First-principles data

formula  symmetry  case  theory  remark  result  observed
hexagonal CuAl  P-6m2  -  DFT-LDA  without LO-TO splitting  top zone-centre optical mode 322 cm-1  -
monoclinic Al3InPAs3  Pm  uniaxial strain ∥ [001]: -1.6%  SCAN  -  calculated lowest direct bandgap 1.605 eV  -
CuPt-ordered In2AsSb  R3m  -  DFT-LDA  -  formation energy per atom -0.14 eV atom⁻¹  -
orthorhombic AlFeCo2  Cmcm  -  GGA-PBEsol  -  formation energy per atom -0.31 eV atom⁻¹  AlFeCo2 (alloy, Pm-3m): formation enthalpy = -90 kJ/mol (298 K, high-temperature direct synthesis calorimetry)
rhombohedral InBSb2  R3m  -  SevenNet-l3i5 (machine-learned potential)  -  lowest optical-branch frequency at the BZ center (negative for an imaginary mode) 49.23 cm-1  -
tetragonal SnSi4C5  I-4m2  -  GGA-PBE  -  lattice parameter a 3.187 Å; cell length c 22.70 Å; density 4.192 g/cm³; average nearest-neighbor distance 1.934 Å; shortest Sn–neighbor distance in the first coordination shell 2.135 Å; longest Sn bond length in the first coordination shell 2.135 Å  -
monoclinic ZrHfCl8  P2  -  SevenNet-0+D3(BJ) (machine-learned potential)  -  Voigt–Reuss–Hill shear modulus 6.18 GPa; Hill-averaged Young's modulus 15.69 GPa; isotropic Poisson ratio (VRH) 0.270  -
Y2TaNbO8  P2  at 8 GPa  GLLB-SC  -  calculated bandgap 6.13 eV  -
orthorhombic Zr3CN2  Immm  uniaxial strain ∥ [001]: -2%  GGA-PBEsol  -  volume 11.9 A^3/atom  -
ScInN2  P3m1  -  LDA (VWN)  -  conduction-band effective mass 0.21 m0  -
rhombohedral Co2RhPt  R-3m  -  GGA-PBE  -  volume 13.2 A^3/atom  -
Mo3Se5S  -  sheet, +1.5% biaxial strain in its plane  PW91  doubtful  CBM depth below vacuum 4.31 eV  -
cubic RbSb2  Fd-3m  -  PET-OMAD-S (machine-learned potential)  -  Voigt–Reuss–Hill shear modulus 17.44 GPa; Hill-averaged Young's modulus 44.92 GPa; elastic stiffness coefficient c11 56.89 GPa; elastic stiffness coefficient c12 24.55 GPa; elastic stiffness coefficient c44 18.33 GPa; isotropic Poisson ratio (VRH) 0.288  -
tetragonal BiLiCs2Cl6  P4/mmm  -  PBEsol+D3(BJ)  -  formation energy per atom -1.84 eV atom⁻¹  -
tetragonal GaSc2YN4  P4/mmm  lattice parameters set to YSc2InN4 values  MACE-MPA-0 (machine-learned potential)  -  Voigt–Reuss–Hill shear modulus 93.82 GPa; Hill-averaged Young's modulus 230.4 GPa; elastic stiffness coefficient c11 306.1 GPa; elastic stiffness coefficient c12 32.16 GPa; elastic stiffness coefficient c13 93.54 GPa; elastic stiffness coefficient c33 221.3 GPa  -
orthorhombic Ta2ZrHfO8  Pmmm  -  GGA-PBE  -  calculated bandgap 0.00 eV  -
NaCl-type lanthanum arsenide  -  -  revPBE  -  volume 30.2 A^3/atom  volume = 29.09 Å³/atom (diffraction)
Sc2GaAlO6  R3  -  SCAN  doubtful  conduction-band effective mass 0.83 m0  -
trigonal ZnMgO2  P3m1  under biaxial strain of +0.8% in the (0001) plane  rigid-ion Morse (force field)  -  ΔE vs. the undeformed cell 0.676 meV per atom; average in-plane stress (tensile positive) 1.103 GPa  -
monoclinic HgCd2BeTe4  Pm  -  PET-MAD-S 1.6 (machine-learned potential)  -  Voigt–Reuss–Hill shear modulus 17.12 GPa; Hill-averaged Young's modulus 45.16 GPa  -
monoclinic NiPdSi2  P21  under biaxial strain of +0.5% in the (010) plane  GGA-PBE  -  density of states N(E) averaged over approximately EF ± 0.2 eV 0.331 states/eV per atom; ΔE vs. the undeformed cell 0.238 meV per atom; average in-plane stress (tensile positive) 0.395 GPa  -
tetragonal RuSnSr2O6  I4/m  -  SevenNet-l3i5 (machine-learned potential)  -  volume 13.2 A^3/atom  -
cubic SnSi7  P-43m  -  DFT-LDA  -  bulk modulus K 87 GPa  -
trigonal Nb2ZrCN2  P-3m1  -  LDA (VWN)  -  calculated bandgap 0.00 eV  -
rhombohedral zinc telluride  R3m  -  mBJ  -  conduction-band effective mass 0.16 m0  ZnTe (F-43m): electron mass = 0.13 m_e
MoCoNiCu  I-4m2  +0.75% shear strain between [110] and [001]  DFT-LDA  -  calculated bandgap 0.00 eV  -
tetragonal VTiTa3C5  I4mm  uniaxial strain ∥ [001]: +0.75%  GGA-PBE  -  volume 10.7 A^3/atom  -
alpha-PbO2-type SnO2  Pbcn  -  GGA-PBE  -  volume 12.4 A^3/atom  SnO2 (P42/mnm): volume = 11.91 Å³/atom (diffraction)
orthorhombic Pb2SSe  Pmm2  -  MS2  -  calculated lowest direct bandgap 0.561 eV  PbS0.5Se0.5 (alloy, Fm-3m): band gap = 0.33 eV (300 K)
alpha-Pd3Nb  -  under biaxial strain of -1.2% in the (100) plane  GGA-PBEsol  -  volume 14.8 A^3/atom  unstrained Pd3Nb (I4/mmm): volume = 15.01 Å³/atom (diffraction)
tetragonal NiCoMo2  P4/mmm  -  GGA-PBEsol  doubtful  density of states N(E) averaged over approximately EF ± 0.2 eV 1.457 states/eV per atom; average Fermi velocity 2.555 10⁵ m/s  -
tetragonal NiRuSi4  P4/mmm  -  DFT-LDA  -  volume 13.6 A^3/atom  -